Q: What does PET-OMAD-S+D3(BJ) (machine-learned potential) give for tetragonal AlO<sub>8</sub>ScTaV [I-4] (remark: doubtful: the cell and its end members may not have kept one structure)?
A: The ΔH<sub>mix</sub> relative to Sc<sub>2</sub>TaVO<sub>8</sub> (I-4) and Al<sub>2</sub>TaVO<sub>8</sub> (I-4) is 62.45 meV atom⁻¹.

Task: estimate the GGA-PBE result for the (0001) surface of ReRu3 [P63/mmc] (8.6 Å film).
Answer: average DOS within approximately ±0.2 eV of the Fermi level 1.194 states/eV per atom

Q: What does GGA-PBEsol give for O substituting for N (next to 3 Mo and 3 Ta) in TaWMoN3 [P3m1] (1 in 12)?
A: The average DOS within approximately ±0.4 eV of the Fermi level is 0.310 states/eV per atom.

Task: estimate the GGA-PBE result for cubic ordered Al<sub>0.75</sub>Ga<sub>0.25</sub>P [P-43m].
Answer: D<sub>calc</sub> 2.729 g/cc, mean nearest-neighbor separation 2.384 Å, unit-cell parameter a 5.507 Å, average distance d<sub>avg</sub> from Al to the 4 nearest atoms 2.382 Å and average distance d<sub>avg</sub> from Ga to the 4 nearest atoms 2.392 Å

Q: What does r²SCAN+SOC give for the neutral H interstitial in trigonal platinum ditelluride [P-3m1] (Pt-rich environment, 27 atoms per supercell) (remark: doubtful: it includes the strain energy of another functional's geometry)?
A: The defect formation energy is 0.86 eV.

Q: What does r²SCAN give for a neutral H-site vacancy (next to 1 Ca, 1 H and 2 Mg) in orthorhombic CaH<sub>8</sub>Mg<sub>3</sub> [Immm] (cell size N<sub>atoms</sub> = 24)?
A: The mean outward relaxation of the nearest neighbours around the defect is 0.024 Å and the greatest distance moved by any host atom is 0.190 Å.

Task: estimate the GGA-PBEsol result for orthorhombic HfO<sub>4</sub>V [F222].
Answer: mean atomic volume 12.2 Å³ per atom

Task: estimate the GGA-PBE result for orthorhombic AsIn<sub>2</sub>N [Pmn2<sub>1</sub>].
Answer: unit-cell parameter a 3.872 Å, b-axis lattice constant 7.054 Å, c-axis lattice parameter 6.363 Å, D<sub>calc</sub> 6.088 g/cc, mean nearest-neighbor separation 2.310 Å and average In nearest-neighbor distance 2.217 Å

Q: What does GGA-PBE give for Si2CGe [Cm]?
A: The unit-cell parameter a is 11.52 Å, the b-axis lattice constant is 3.448 Å, the c-axis lattice parameter is 6.240 Å, the D<sub>calc</sub> is 3.827 g/cc, the mean nearest-neighbor separation is 2.042 Å and the ∠(a, c) of the conventional cell is 99.57 degrees.

Q: What does PBE0@PBE give for m-zirconium(IV) oxide (100) (15.2 Å thick)?
A: The calculated lowest direct bandgap is 6.078 eV.
Measurements on bulk ZrO2 (monoclinic, P21/c) find a smallest direct gap of 5.3 eV (electron energy loss spectroscopy).

Task: estimate the optB86b-vdW result for fluorite-type cobalt disilicide (111) (15.3 Å thick).
Answer: average DOS within approximately ±0.2 eV of the Fermi level 0.472 states/eV per atom

Task: estimate the GGA-PBEsol result for Pb3SSeTe [I4mm] (remark: doubtful: the gap is so narrow that the bands may be inverted).
Answer: hole effective mass (harmonic mean over directions) 0.146 m0

Task: estimate the GGA-PBEsol result for V substituting for Mn in half-Heusler MnPtSn [F-43m] (1 in 8) (remark: doubtful).
Answer: average DOS within approximately ±0.4 eV of the Fermi level 0.461 states/eV per atom, spin polarisation near the Fermi level 8.27 %, net spin magnetic moment per cell 23.43 μ_B and maximum spin magnetic moment on a single atom 3.613 μ_B

Q: What does GGA-PBEsol give for a neutral Au-site vacancy (site 2 of 4) in monoclinic Ag<sub>2</sub>Au [Cm] (Au-rich environment, 36 atoms per supercell)?
A: The defect formation energy is 0.90 eV.

Q: What does MACE-MPA-0 (machine-learned potential) give for a Br substitutional on S (site 4 of 4) in triclinic ordered SnSSe<sub>0.5</sub>Te<sub>0.5</sub> [P1] (on 1 of 8 sublattice sites) (remark: doubtful: it includes the strain energy of another functional's geometry)?
A: The substitutional energy is -0.48 eV.

Q: What does GGA-PBEsol give for orthorhombic CdLaLiP<sub>2</sub> [Pmmm]?
A: The B<sub>0</sub> is 70 GPa.

Q: What does vdW-DF give for a nanosheet of monoclinic BiSb<sub>3</sub>Se<sub>3</sub>Te<sub>3</sub> [Cm] (2 ML)?
A: The calculated lowest direct bandgap is 0.450 eV.

Task: estimate the r²SCAN result for a Sb substitutional on Ge (site 1 of 5) in monoclinic ordered Sn<sub>0.5</sub>Ge<sub>0.5</sub> [Cm] (on 1 of 15 sublattice sites) (remark: doubtful: it includes the strain energy of another functional's geometry).
Answer: substitutional energy 0.23 eV

Q: What does GGA-PBE give for cubic ordered In<sub>0.75</sub>Ga<sub>0.25</sub>P [P-43m]?
A: The E<sub>form</sub> is -0.26 eV per atom.

Q: What does rev-vdW-DF2 give for a Bi substitutional on Hf in a sheet of ordered Hf<sub>0.5</sub>Ti<sub>0.5</sub>SSe (Bi doping level: 16.7%)?
A: The average DOS within approximately ±0.4 eV of the Fermi level is 0.144 states/eV per atom.

Task: estimate the HSEsol result for rhombohedral ordered Mg<sub>0.5</sub>Cd<sub>0.5</sub>S (11-20) [R3m] (4.1 Å thick).
Answer: CBM depth below vacuum 3.31 eV

Q: What does optB88-vdW give for a Te substitutional on Sb (next to 3 Al and 1 Ga) in trigonal AlAsGa<sub>2</sub>Sb<sub>2</sub> [P3m1] (on 1 of 8 sublattice sites) (remark: doubtful: it includes the strain energy of another functional's geometry)?
A: The substitutional energy is -0.01 eV.

Task: estimate the GGA-PBEsol result for a neutral Sn-site vacancy (site 2 of 2) in rhombohedral SSeSn [R3m] (cell size N<sub>atoms</sub> = 24).
Answer: mean outward relaxation of the nearest neighbours around the defect -0.002 Å and greatest distance moved by any host atom 0.162 Å

Q: What does GGA-PBE give for tetragonal ordered Sn<sub>0.25</sub>Si<sub>0.25</sub>Ge<sub>0.5</sub> (110) [I-42d] (8.4 Å film with H-terminated surfaces)?
A: The CBM depth below vacuum is 3.57 eV.

Q: What does r²SCAN give for tetragonal ordered Mg<sub>2</sub>Si<sub>0.5</sub>Ge<sub>0.5</sub> [P4/mmm]?
A: The calculated maximum gap around the Fermi energy is 0.316 eV and the calculated E<sub>gap</sub> (HOMO-LUMO) is 0.316 eV.

Task: estimate the GGA-PBE result for a neutral Cu-on-Ni antisite in Ni2CuAl3 [Cmmm] (24-atom cell).
Answer: average DOS within approximately ±0.4 eV of the Fermi level 0.269 states/eV per atom

Q: What does r²SCAN+rVV10 give for a nanosheet of α-molybdenum(IV) telluride (3 ML) (remark: doubtful)?
A: The m<sub>e</sub>* is 0.54 m0.

Q: What does GGA-PBE give for cubic AgTl [Pm-3m]?
A: The G<sub>H</sub> is 3.25 GPa, the polycrystalline Young's modulus (Hill) is 9.51 GPa and the ν<sub>VRH</sub> is 0.461.

Q: What does GGA-PBE give for a W substitutional on Hf (12-fold site) in tetragonal Al<sub>2</sub>C<sub>2</sub>Ca<sub>3</sub>Hf<sub>3</sub> [P-4m2] (W doping level: 16.7%)?
A: The unit-cell parameter a is 4.611 Å, the c-axis lattice parameter is 9.395 Å, the average distance from the dopant site to its 2 nearest neighbors is 2.182 Å and the change in average atomic volume is -2.762 %.

Task: estimate the PBE+D3(BJ) result for monoclinic ordered BiSbSe<sub>1.5</sub>Te<sub>1.5</sub> [Cm].
Answer: unit-cell parameter a 7.288 Å, b-axis lattice constant 4.207 Å, c-axis lattice parameter 19.57 Å, D<sub>calc</sub> 7.148 g/cc, mean nearest-neighbor separation 2.978 Å and average distance d<sub>avg</sub> from Se to the 3 nearest atoms 2.970 Å

Q: What does GGA-PBEsol give for O substituting for N (site 2 of 3) in HfZr3CN3 [R3m] (1 in 12)?
A: The substitutional energy is -1.58 eV.

Q: What does GGA-PBE give for the (100) surface of GdScO3 [Pnma] (5.8 Å film)?
A: The mean nearest-neighbor separation is 2.053 Å, the extent of the slab's atomic coordinates along the surface normal is 4.647 Å and the minimum atomic pair distance r<sub>min</sub> is 1.980 Å.